First-principles data

r²SCAN predicts that Y3Pt4Zn2 [C2/m] has a V/N of 20 Å³/atom. r2SCAN+rVV10 gives BaSbSe2F [P4/nmm] a V/N of 26 Å³/atom. In experiments on BaSbSe2F (P-1), the volume is 26.88 Å³/atom (293 K, diffraction). r2SCAN+U predicts that V3OF7 [C2221] has a V/N of 13 Å³/atom. r2SCAN+rVV10 gives HgZrI2 [R3m] a V/N of 33 Å³/atom. r²SCAN predicts that BiPt3O8 [P63mc] has a V/N of 14 Å³/atom. r²SCAN gives Mg17GaAl11 [Cm] a V/N of 20 Å³/atom. r²SCAN predicts that GdY(PO4)2 [I-4m2] has a V/N of 12 Å³/atom. r²SCAN predicts that BaIn6Sn2 [P4/mmm] has a V/N of 30 Å³/atom.